Computed values

LaYLu2O6 in Pm, #6 (+2% [100] uniaxial strain) was studied in PET-OMAD-S (machine-learned potential), where its strain energy Es equals 2.607 meV per atom and its stress along the uniaxial loading direction (positive for tension) equals 2.913 GPa.

Experiment gives unstrained CuInSSe (alloy, I-42d) a band gap of 1.2 eV. Within DFT (PBEsol), CuInSSe in R3m, #160 (+1% [11-20] uniaxial strain) (remark: doubtful: the gap is so narrow that the bands may be crossed or inverted) is found to have a theoretical band-gap energy of 0.02 eV.

Within vdW-DF-cx, HfSnO4 in R-3m is found to have a volume of 11.1 Å³ per atom.

Y2Ga3N5 in I4/mmm, #139 (in the Y2Sc3N5 lattice) was studied in DFT (r2SCAN), where its theoretical minimum vertical band gap equals 0.839 eV.

TiNb2N3 in C2/m, #12 was studied in r²SCAN+D3(BJ) (remark: doubtful: it includes the strain energy of another functional's geometry), where its E_form equals -1.48 eV/atom.

Within optB88-vdW, Na2MoO4 in Cmcm (remark: doubtful) is found to have an effective mass of electrons of 5.02 mₑ.

Ti2Ni2Cu2Al9 in P3m1, #156 was studied in PET-OMat-S (machine-learned potential) (remark: without LO-TO splitting), where its maximum zone-center phonon frequency (no LO-TO splitting) equals 381 1/cm.

MnPbO3 in R-3c, #167 (under 2.5 GPa pressure) was studied in DFT (PBE), where its DOS near EF (about ±0.2 eV) equals 0.268 states/eV per atom, its spin polarization near the Fermi level equals 89.82 % and its maximum local spin moment equals 2.997 Bohr magnetons.

Cu2TlTe2 in I4/mmm, #139 (+1% isotropic strain within the (001) plane) was studied in DFT (PBE), where its lattice strain Δd/d0 of the (001) planes equals -0.922 %.

Ta2NbN3 in P-6, #174 was studied in DFT (PBEsol), where its lowest zone-center optical phonon frequency (negative if imaginary) equals 150.6 1/cm.

Within PET-OMat-S (machine-learned potential), YIn4N5 in I4/mmm, #139 is found to have a volume of 13.5 Å³ per atom.

Within PW91, KTlO2 in R-3m is found to have a volume of 16.6 Å³ per atom.

Within DFT (PBEsol), HfZrTaN3 in P21/m, #11 is found to have a theoretical band-gap energy of 0.00 eV.

Eu10Ru6Ga3Al in R3 was studied in PBE+U, where its a equals 14.20 Å and its unit-cell edge length c equals 8.723 Å.

Within WC, LiPt in Pm-3m, #221 (remark: doubtful: it includes the strain energy of another functional's geometry) is found to have an E_form of -0.41 eV/atom.

CaMgFeH6 in F-43m, #216 (biaxially strained by +1.5% in the (110) plane, cell otherwise fixed) was studied in DFT (PBEsol), where its lowest zone-center optical phonon frequency (negative if imaginary) equals 163.8 1/cm.

Within optB88-vdW, K2PdBr3Cl in Amm2 is found to have a volume of 31.8 Å³ per atom.

Ga5AlP5As in Cm, #8 (-0.5% isotropic strain within the (001) plane) was studied in DFT (LDA), where its a equals 12.88 Å, its cell parameter along the b axis equals 3.812 Å, its unit-cell edge length c equals 10.94 Å, its density equals 4.159 g/cm³, its avg. NN distance rNN equals 2.293 Å and its minimum first-shell coordination distance d_min of Al equals 2.368 Å.

Within DFT (r2SCAN), chromium(II) fluoride (CrF2) in P21/c, #14 (+1.5% [100] uniaxial strain) is found to have a longest F–X distance (X = first-shell neighbor) of 1.997 Å and a mean transverse normal strain of -0.531 %.

Ti5Nb2NiSi8 in Pm, #6 (+1% isotropic strain within the (001) plane) was studied in DFT (PBEsol), where its longest Nb–X distance (X = first-shell neighbor) equals 2.756 Å and its lattice strain Δd/d0 of the (001) planes equals -1.126 %.

ScTaGa2 in Pmmm was studied in RPBE, where its DOS near EF (about ±0.2 eV) equals 0.654 states/eV per atom and its average vF equals 4.030 10⁵ m/s.

Within DFT (PBE), BaCaZr2O6 in Imm2, #44 (-1.5% [100] uniaxial strain) is found to have an a of 5.828 Å, a cell parameter along the b axis of 8.261 Å, a unit-cell edge length c of 5.893 Å, a density of 5.336 g/cm³, an avg. NN distance rNN of 2.187 Å and a minimum first-shell coordination distance d_min of O of 2.088 Å.

Within GW (G0W0@LDA), cubic perovskite calcium hafnate (under 12 GPa pressure) is found to have a theoretical band-gap energy of 5.98 eV.

In experiments on unstrained Sb2Se1.5Te1.5 (alloy), the optical gap is 0.09 eV (optical properties). Sb4Se3Te3 in P-1, #2 (biaxially strained by +2% in the (001) plane, cell otherwise fixed) was studied in HSEsol, where its theoretical band-gap energy equals 0.15 eV.